* Ge2 O6 Pb1 (No. 162): PBEsol ΔH_f -1.46 eV/atom
* Pb2MgF6 (I4/mmm): PBE0 ΔH_f -2.82 eV/atom
* Co1 In7 Ni8 (No. 8): r2SCAN ΔH_f -0.14 eV/atom
* beta-gallium selenide (No. 194): PBE ΔH_f -0.59 eV/atom; vs expt.: GaSe (P-6m2): formation enthalpy -0.824 eV/atom (298 K)